ordered Nb0.5Ta0.5N (space group P-3m1, #164), keeping the HfTaN2 lattice | DFT-PBEsol | mean NN distance: 2.241 angstrom | mean distance d_avg of the 6 nearest atoms from the Nb site: 2.269 angstrom
CoPd5Br2 (cobalt palladium bromide), isolated sheet | DFT-PBEsol | unit-cell parameter a: 3.872 angstrom | mean NN distance: 2.643 angstrom | out-of-plane distance between the outermost atoms: 7.236 angstrom
intermetallic Pd2ScHg (space group Fm-3m, #225), keeping the Pd2AuHg lattice | DFT (LDA) | minimum optical phonon frequency ω_min at the Γ point (imaginary modes negative): 122.9 1/cm
intermetallic Pd3Fe (space group Pm-3m, #221), keeping the Ni3Fe lattice | DFT-PBEsol | density of states within about 0.2 eV of the Fermi energy: 1.004 states/eV per atom | mean Fermi velocity ⟨v_F⟩: 3.247 10⁵ m/s | spin polarisation near the Fermi level: -47.94 % | VRH shear modulus G: 195.6 GPa | polycrystalline Young's modulus (Hill): 534.7 GPa | stiffness matrix element C11: 805.3 GPa
intermetallic PtCdAl2 (space group P-3m1, #164) | PET-OMAD-S (machine-learned potential) | cell volume per atom: 20.5 Å3/atom
WC-type tantalum nitride, uniaxial strain ∥ [1-100]: +1.6% | DFT-PBEsol | cell volume per atom: 10.8 Å3/atom [experiment: unstrained TaN (P-6m2): volume 10.78 Å³/atom (diffraction)]
ScMn2Sb2 (space group P-3m1), +2.4% biaxial strain in the (0001) plane | DFT-PBE | density of states within about 0.2 eV of the Fermi energy: 0.773 states/eV per atom | max. atomic spin moment m_s: 3.437 μB
Al3Sb (aluminum antimonide) (space group I4/mmm, #139) | DFT-PBE | N(E_F): 0.486 states/eV per atom | mean Fermi velocity ⟨v_F⟩: 11.71 10⁵ m/s
LiSbO2 (space group P3m1, #156), P = 2 GPa | PBE+D3(BJ) | unit-cell parameter a: 3.812 angstrom | mass per unit volume: 4.663 g/cc | mean NN distance: 2.098 angstrom | volumetric change: -3.360 %
Ce3SnO8 (cerium tin oxide) (space group P4/mmm, #123) | r²SCAN0 | calculated E_gap: 3.30 eV
intermetallic Pt3CoNi8 (space group Pmmm, #47) | DFT-r2SCAN | calculated E_gap: 0.00 eV
SnGeSeTe (space group R3m), -1% biaxial strain in the (11-20) plane | DFT-PBE | c-axis length: 21.48 angstrom | mass per unit volume: 5.956 g/cc | mean NN distance: 2.859 angstrom | shortest center-to-vertex distance in the Se coordination polyhedron: 2.855 angstrom | maximum distance from Se to its first-shell neighbors: 3.088 angstrom | relative change in the (11-20) interplanar spacing: 0.485 %